Calculated properties

harmonic transition-state theory on rev-vdW-DF2 predicts that *WOCl4 + *SiCl3 → *WOCl3 + *SiCl4 on Si-terminated tetragonal-phase WSi2(112) (remark: this method missed its lab check on barriers; the surface itself rearranges; a lower path, on which other bonds change too, may exist; the barrier may be far too high, as the path may not begin at the reactant's lowest pose; further bonds break past the saddle) has a log10 of the backward rate constant in s⁻¹ (300 °C, per site at unit coverages) of -5.8.
PBE0-D3(BJ)//ωB97X-D3(BJ) predicts that the gas-phase DEA reaction AlF2Cl + e⁻ → AlFCl⁻ + F (remark: not checked against measurements) has a thermochemical threshold energy at 0 K of 4.26 eV.
RPBE on rescaled r2SCAN geometries gives Ti2N in P42/mnm an energy of formation of -1.18 eV per atom. As measured, it has a formation enthalpy of -397.4 kJ/mol (handbook value quoted as experimental).
r2SCAN+rVV10 gives polar orthorhombic (Pca21) ZrO2 with Sc on 12.5% of the cation sites and F on 6.25% of the anion sites (stress-free, one quasi-random Zr28Sc4O60F4 cell, lowest unconstrained path found for polarization reversal in 32 formula units) a volume per cation site (at the transition state) of 33.58 Å³ and a theoretical band gap (at the transition state) of 4.39 eV.
DFT-PBEsol predicts that Sc-doped wurtzite Zn0.67Mg0.33O with Sc on 4.17% of cation sites and charge-compensating vacancies on 2.08% of cation sites (zero stress, one Zn29Mg16Sc2O48 special quasirandom structure (SQS), single-domain) (remark: not checked against measurements) has a piezoelectric constant e31 of -0.52 C/m², a piezoelectric constant e15 of -0.40 C/m² and a piezoelectric constant e31,f of a clamped film of -1.74 C/m².
r2SCAN+rVV10 predicts that an individual Cu adatom on Co(0001) in the presence of 0.25 ML of coadsorbed N (remark: not checked against measurements; the added element's arrangement is assumed) has a hopping diffusion barrier in the easiest direction of 0.165 eV.
LAK on r2SCAN geometries gives a Ga atom (bonded to 4 O; 3.09 Å from the defect) at an O vacancy holding two H (charge 0; as two H on metals; the missing O was bonded to 1 In, 1 Ga and 1 Zn; nearest metals Zn at 2.6 Å, In at 2.6 Å, Ga at 2.7 Å, Zn at 2.9 Å and Zn at 3.2 Å) in low-density amorphous InGaZnO4 (5.53 g/cm³) (remark: such values missed their lab check; a learned potential made the glass) a quadrupole coupling C_Q of ⁷¹Ga of 12.5 MHz.
r2SCAN-D4//ωB97X-D3(BJ) gives the gas-phase dissociative electron attachment e⁻ + MoCp2(OMe) → MoCp2 + OCH3⁻ (remark: not checked against measurements) a thermochemical threshold energy at 0 K of 1.28 eV.
HSE06-D3(BJ)//r2SCAN+rVV10 gives the reaction WF6 → WF5* + F* at a full inhibitor layer of (dimethylamino)trimethylsilane (bound by SiMe3(NMe2) + H* → SiC3H9* + C2H7N; 2.8 per nm²), less one molecule per cell, on amorphous SiO2 surface bearing 4.1 OH groups per nm² (1.45 nm² of surface per supercell) (remark: not checked against measurements; an unconfirmed saddle; one patch of a glass that a learned potential made; the slab has a lower form) a transition-state energy (relative to the separated reactants) of 0.33 eV, an activation barrier (from the adsorbed state) of 0.80 eV and a shift of the transition-state energy by the inhibitor (inhibited less uninhibited surface, each at its best site) of -0.11 eV.
r2SCAN+rVV10 predicts that a dangling bond of Ge3≡Ge• type near the Ge(001)/Al2O3 interface (0.7 Å into the Ge from interface 1, the upper (001) face of Ge against Al2O3, total charge 0, reaction: among the atoms of Ge• + HF, a step that breaks Ge-Ge and O-H and forms Ge-H and Ge-O) (remark: one path at one site in one model; a more direct path may be much lower; the end is hardly a minimum; not checked against measurements) has a reverse barrier of 0.03 eV.
r2SCAN+rVV10 predicts that NH3 adsorbed on the clean anatase TiO2(001) surface (0.78 intact molecules per nm²) (remark: the real surface's reconstruction is left out; a bond of the surface opens) has a deformation energy of the surface of 0.58 eV, a deformation energy of the adsorbate of 0.06 eV, an interaction energy of the deformed adsorbate and surface of -2.39 eV, a nonlocal dispersion term of the adsorption energy of -0.08 eV, a zero-point energy change on adsorption of 0.10 eV and a highest harmonic wavenumber of the adsorbate of 3565 cm-1.
PBEsol (partly with r2SCAN force constants) + T-matrix and Boltzmann transport gives the O vacancy in bixbyite In2O3 (neutral charge state) (remark: the same calculation in r2SCAN missed its lab check; a lower structure may have been missed; this charge state may not be the stable one) a threshold defect concentration (lowering the lattice thermal conductivity at 300 K by 10%) of 1.7e+19 cm⁻³ and a threshold defect concentration (lowering the lattice thermal conductivity at 300 K by 50%) of 3.8e+20 cm⁻³.
LC-ωPBE-D3(BJ)/SMD//B3LYP-D4 gives the process H2O + GeH2(OH)(SnH3) → GeH2(OH)2 + SnH4 in the aqueous phase (1 M in pure H2O, no dissociation, no explicit solvent waters) (remark: checked against only a few measurements) a Gibbs energy of reaction at 25 °C of -6.7 kJ/mol.
DFT-r2SCAN gives an O atom (bonded to 2 Ga and 1 Zn; 3.40 Å from the defect) at interstitial H (charge -1; as H on metal; nearest metals Zn at 1.8 Å, In at 1.9 Å, In at 2.8 Å, Zn at 3.1 Å and Ga at 3.3 Å) in non-crystalline In–Ga–Zn oxide with [In]:[Ga]:[Zn] = 3:1:2 (remark: such values missed their lab check; a learned potential made the glass; usually not the lowest form at this charge) a quadrupole coupling C_Q of ¹⁷O of 5.27 MHz and a field-gradient asymmetry η of 0.16.
r2SCAN+rVV10//rev-vdW-DF2 predicts that Al(acac)(CH3)2 adsorbed on Rh(211) (acac: acetylacetonate) (remark: the same calculation in rev-vdW-DF2 missed its lab check on binding energies; some starts fell apart, so it may be short-lived; the slab's lower magnetic state isn't used) has a harmonic free energy of adsorption at 10 Pa (200 °C) of -1.38 eV, a harmonic free energy of adsorption at 10 Pa (300 °C) of -1.07 eV and a harmonic free energy of adsorption at 10 Pa (400 °C) of -0.77 eV.
ωB97M-V//ωB97X-D3(BJ) predicts that the gas-phase ion-pair dissociation e⁻ + NbOF2 → NbOF⁺ + F⁻ + e⁻ (remark: not checked against measurements) has a thermochemical threshold energy at 0 K of 10.95 eV.